W-Cr compound W₃Cr₅ [P4/mmm] | DFT (LDA) | calculated electronic band gap: 0.00 eV
SrHfO₃ (strontium hafnate) [Cmcm] | DFT (PBEsol) | static relative permittivity: 24.6; vs observed: SrHfO3 (orthorhombic perovskite, Pnma): static permittivity 26.2 (300 K, parallel-plate capacitance)
NaCaP (sodium calcium phosphide) [P-62m] | HSE06@PBE | calculated electronic band gap: 2.29 eV
Na2Al2SSe3 [C2] | PET-OMAD-S (machine-learned potential) | bulk modulus K: 30 GPa
beta-krypton difluoride, external pressure of 2 GPa | WC | calculated minimum direct band gap: 2.912 eV
AgTlSe₂ (silver thallium selenide) [R-3m] | DFT (r2SCAN) | lowest optical phonon frequency at Γ (imaginary shown as negative): 39.02 cm^-1
Heusler NbNi₂Ga | DFT (LDA) | density of states within about 0.2 eV of the Fermi energy: 0.577 states/eV per atom | average Fermi velocity: 3.337 10⁵ m/s
Zn-Cu-Al compound Zn₂CuAl₃ [P-3m1] | DFT (LDA) | mean atomic volume: 14.3 Å^3/atom
LiNi2Sb [Fm-3m] | DFT (PBEsol) | lowest optical phonon frequency at Γ (imaginary shown as negative): 147.9 cm^-1
Sc-Zn compound ScZn₃ [P6₃/mmc] | AM05 | mean atomic volume: 15.6 Å^3/atom
LaHf2NbO8 [I-4] | MACE-MPA-0 (machine-learned potential) (remark: without LO-TO splitting) | highest-frequency Γ mode without LO–TO splitting: 779 cm^-1
Mo₂P₃ (molybdenum phosphide) [P-6m2], +2.25% (0001) biaxial strain, out-of-plane dimension fixed | hybrid DFT (HSE06) | lowest optical phonon frequency at Γ (imaginary shown as negative): 146.4 cm^-1
BaMg2Pb3S6 [C2/m] | DFT (PBEsol) (remark: without LO-TO splitting) | highest-frequency Γ mode without LO–TO splitting: 274 cm^-1
orthorhombic zinc silicon nitride, under +5.4% shear between [001] and [100] | DFT (r2SCAN) | static relative permittivity: 9.4
Sr₂SnGaSi (strontium tin gallium silicide) [Pm] | r2SCAN+SOC | mean atomic volume: 27.8 Å^3/atom
Sr₂SnPbSi (strontium tin lead silicide) [Pm], -2.4% equibiaxial strain in (010) | hybrid DFT (HSE06) | mean atomic volume: 30.3 Å^3/atom
Mg2Cd2HgTe5 [R3m], at 4.5 GPa | hybrid DFT (HSE06) | calculated minimum direct band gap: 1.575 eV
W-Ru-Pt-Pd compound WRuPtPd [Pmmm] | DFT (r2SCAN) | mean atomic volume: 14.7 Å^3/atom
6H-zinc sulphide, external pressure of 3 GPa | SCAN+rVV10 | mean atomic volume: 18.6 Å^3/atom; vs observed: ZnS (10-layer polytype, P63mc) at ambient pressure: volume 19.76 Å³/atom (diffraction)
Ta-Rh compound TaRh₂ [Cmmm], +0.8% equibiaxial strain in (001) | DFT (r2SCAN) | density of states within about 0.2 eV of the Fermi energy: 0.438 states/eV per atom | energy difference ΔE with respect to the unstrained lattice: 2.136 meV per atom | mean biaxial stress (tension positive): 2.968 GPa
Ru-Pt-Zn compound RuPt₂Zn [I-4m2] | WC | density of states within about 0.2 eV of the Fermi energy: 1.009 states/eV per atom | average Fermi velocity: 2.021 10⁵ m/s
Cd2SnGeP4 [I-4], +3.6% biaxial strain in the (100) plane, other dimensions held | MACE-MPA-0+D3(BJ) (machine-learned potential) (remark: without LO-TO splitting) | highest-frequency Γ mode without LO–TO splitting: 294 cm^-1
Y₃CuS₆ (yttrium copper sulfide) [P-1] | DFT (PBEsol) | mean atomic volume: 21.2 Å^3/atom
ordered Hg₀.₅Zn₀.₅Se [P-4m2] | DFT (PBEsol) | E_f: -0.42 eV/atom
LiSrSb (lithium strontium antimonide) [P-6m2] | PBEsol+D3 | E_f: -0.91 eV/atom
CaNi₃B (calcium nickel boride) [P4mm] | AM05 | mean atomic volume: 12.3 Å^3/atom
Rb2MgSiSe4 [I-42m] | DFT (PBEsol) | calculated minimum direct band gap: 2.765 eV
CaAu₂GaGe (calcium gold gallium germanide) [I4mm], lattice parameters set to CaRh₂GaGe values | DFT (PBEsol) | density of states within about 0.2 eV of the Fermi energy: 0.405 states/eV per atom | isotropically averaged Drude plasma energy: 5.838 eV | intraband plasma frequency ω_p (E ∥ ab): 5.642 eV | c-axis Drude plasma frequency: 6.210 eV | mean ρ_0 × λ over crystal directions: 11.90 10⁻¹⁶ Ω m² | ρλ figure of merit for basal-plane transport: 12.30 10⁻¹⁶ Ω m²
Mg3STe2 [Imm2] | DFT (LDA) (remark: doubtful: it includes the strain energy of another functional's geometry) | E_f: -1.03 eV/atom
BaCO3 [R3m], +1% biaxial strain in the (0001) plane, other dimensions held | DFT (r2SCAN) | calculated electronic band gap: 5.19 eV
HfTiNi6 [P-6m2] | r2SCAN+rVV10 | calculated electronic band gap: 0.00 eV
Ti-Ru-Al compound TiRuAl₄ [Amm2] | DFT (PBEsol) | polycrystalline longitudinal elastic wave velocity v_l: 7.056 km/s | v_t (polycrystal): 4.078 km/s | Debye temperature Θ_D from the average sound velocity: 549.5 K